TiSr<sub>2</sub>GeO<sub>6</sub> (Fm-3m), neutral oxygen vacancy defect (Vac<sub>O</sub>), O-rich limit | DFT-r2SCAN | defect formation enthalpy ΔH<sub>f</sub> 5.08 eV
Rb<sub>2</sub>WO<sub>3</sub>F<sub>4</sub> (Cmc2<sub>1</sub>) | r2SCAN+rVV10 | crystallographic density D<sub>x</sub> 4.77 g/cm^3 | formation energy with respect to competing phases 82 meV per atom | cohesive energy E<sub>c</sub> 4.77 eV atom⁻¹
Cs3SnF5 (Ibam) | DFT-HSE06 | theoretical band gap 3.05 eV
Zr<sub>4</sub>Y<sub>3</sub>O<sub>12</sub>F (R3) | derived from the study of a defect (r2SCAN, against HSE06's band edges), and from the study of self-trapping (r2SCAN, with the carrier's self-interaction removed) | hole-to-proton replacement energy -1.23 eV
Rb5Li4CuMg2Zn3TeS9 (Imm2) | r2SCAN+rVV10 | crystallographic density D<sub>x</sub> 3.49 g/cm^3 | formation energy with respect to competing phases 23 meV per atom | cohesive energy E<sub>c</sub> 3.46 eV atom⁻¹
In<sub>4</sub>K (I4/mmm), (213) slab | DFT-r2SCAN | workfunction 3.37 eV
OsNbSb (P-62m) | DFT-r2SCAN | crystallographic density D<sub>x</sub> 12.43 g/cm^3 | formation energy with respect to competing phases 517 meV per atom | cohesive energy E<sub>c</sub> 5.57 eV atom⁻¹ | DOS at the Fermi level 0.58 per eV per atom
Ti<sub>5</sub>Si<sub>2</sub>N<sub>8</sub> (P-3m1), (0001) slab, slab: large | BEEF-vdW, on RPBE's structures | energy of adsorption E<sub>ad</sub> of chlorine at the BEEF-vdW level -0.09 eV | BEEF-vdW-computed energy of adsorption for OH -0.13 eV | ΔΔE_ads(Cl − OH) from DFT with BEEF-vdW 0.03 eV
SnNa<sub>2</sub>GeP<sub>2</sub> (Pmn2<sub>1</sub>), (001) slab | r2SCAN+rVV10 | specific surface energy 0.58 J/m2
AuCu (I4<sub>1</sub>/amd), (213) slab | DFT-r2SCAN | specific surface energy 1.18 J/m2
Cd<sub>26</sub>AgSe<sub>26</sub>At (F-43m) | HSEsol | enthalpy of formation -0.69 eV atom⁻¹
W5Si3-type Cr<sub>5</sub>Si<sub>3</sub>, without spin polarization | DFT-r2SCAN | bulk modulus K 247 GPa
NiH<sub>4</sub>As<sub>2</sub>O<sub>8</sub> (P2/c) | r2SCAN+U | average volume per atom 10.3 A^3/atom
Mg<sub>16</sub>Ca<sub>7</sub>LiF<sub>48</sub> (C2), (001) slab | DFT-r2SCAN | specific surface energy 0.74 J/m2
NaTaWS4 (Pmmn) | DFT-r2SCAN | magnetic moment 0.00 μB per atom
Ti<sub>2</sub>CN (Pmma) | DFT-r2SCAN | crystallographic density D<sub>x</sub> 5.16 g/cm^3 | formation energy with respect to competing phases 7 meV per atom | cohesive energy E<sub>c</sub> 6.94 eV atom⁻¹ | DOS at the Fermi level 0.29 per eV per atom
MgHfNb6O11 (P21/m) | r2SCAN0 | average volume per atom 12.8 A^3/atom
Cu2S (P43212) | r2SCANh | theoretical band gap 1.56 eV; vs expt.: Cu2S (P21/c): band gap = 1.2 eV (p-type)
Pb<sub>2</sub>Sc<sub>3</sub>N<sub>2</sub> (R-3m) | r2SCAN+rVV10 | average volume per atom 18.2 A^3/atom
Mo<sub>2</sub>KO<sub>4</sub>F<sub>5</sub> (Pmn2<sub>1</sub>), (100) slab | r2SCAN+rVV10 | ionization potential (semilocal DFT) 9.32 eV | CBM depth below vacuum (semi-local functional) 5.99 eV
AlCoAcLaO<sub>6</sub> (P4/nmm), (111) slab, without spin polarization | DFT-r2SCAN | specific surface energy 1.74 J/m2
Tc<sub>2</sub>TiHf (Fm-3m) | DFT-r2SCAN | crystallographic density D<sub>x</sub> 10.98 g/cm^3 | formation energy with respect to competing phases 27 meV per atom | cohesive energy E<sub>c</sub> 6.38 eV atom⁻¹ | DOS at the Fermi level 0.79 per eV per atom
Li2Ga2Ge2Si8Se3 (P-3m1) | r2SCAN+rVV10 | average volume per atom 21.1 A^3/atom
SnGe<sub>9</sub> (P2<sub>1</sub>) | DFT-HSE06 | theoretical E<sub>g</sub>^dir 0.32 eV | theoretical band gap with SOC 0.20 eV; vs expt.: Ge0.9Sn0.1 (alloy, Fd-3m): smallest direct gap = 0.53 eV (film, 59 nm, 82 K, photovoltage spectroscopy)